klockmannite cupric selenide
functional: OFR2
E_form: -0.1 eV/atom
measured: formation enthalpy = -39.6 kJ/mol (at 298 K, by calorimetry)

double perovskite lanthanum magnesium titanate
functional: PBE
E_form: -3.3 eV/atom

cubic GeTe (Fm-3m)
functional: r²SCAN+D4
E_form: 0.0 eV/atom
measured: GeTe (R3m): formation enthalpy = -7.8 kcal/mol (298 K)

Cr3Si-type trimolybdenum silicide
functional: BEEF-vdW
E_form: -0.3 eV/atom
measured: formation enthalpy = -125.2 kJ/mol (single crystal, 298 K)

NdPt2 (Fd-3m), on the r2SCAN structure
functional: RPA
E_form: -1.1 eV/atom
measured: formation enthalpy = -293.8 kJ/mol (powder, direct synthesis calorimetry)

L12 PdAu3 (Pm-3m)
functional: MACE-MPA-0 (a learned potential that was trained on PBE), at its own relaxed structure and not DFT's
E_form: -0.1 eV/atom
measured: PdAu3 (alloy, Fm-3m): formation enthalpy = -32 kJ/mol (298 K, direct reaction calorimetry)

chalcopyrite AgInSe2 (I-42d)
functional: revPBE+D3
E_form: -0.3 eV/atom
measured: formation enthalpy = -241.8 kJ/mol

phenacite-type trigermanium tetranitride
functional: r²SCAN0
E_form: -0.2 eV/atom
measured: Ge3N4 (phase not stated): formation enthalpy = -61.9 kJ/mol, or -0.0917 eV/atom (298 K)

Ba3MgSb2O9 (P63/mmc)
functional: HSE06+D3
E_form: -2.5 eV/atom

claudetite (arsenious oxide) (P21/c)
functional: vdW-DF3-opt2
E_form: -1.3 eV/atom
measured: formation enthalpy = -653 kJ/mol (monoclinic, 298 K)

TaCl4 (tantalum(IV) chloride) (C2/m)
functional: BEEF-vdW, with its ensemble's spread
E_form: -1.4 eV/atom
measured: formation enthalpy = -705 kJ/mol (monoclinic, 298 K)

portlandite (calcium dihydroxide)
functional: HSEsol
E_form: -2.0 eV/atom
measured: formation enthalpy = -235.5 kcal/mol (CdI2 type, 298 K)

rock-salt cerium(III) nitride
functional: r2SCAN
E_form: -1.7 eV/atom
measured: formation enthalpy = -78 kcal/mol (298 K)

marcasite-type OsAs2
functional: rVV10
E_form: -0.1 eV/atom

spinel FeCr2S4 (Fd-3m)
functional: PBE+D3
remark: D3 may have made this false
E_form: -0.8 eV/atom
measured: formation enthalpy = -488 kJ/mol, or -0.723 eV per atom (at 298 K, by galvanic cell measurements)

kagome-staircase nickel orthovanadate
functional: rVV10
E_form: -1.8 eV/atom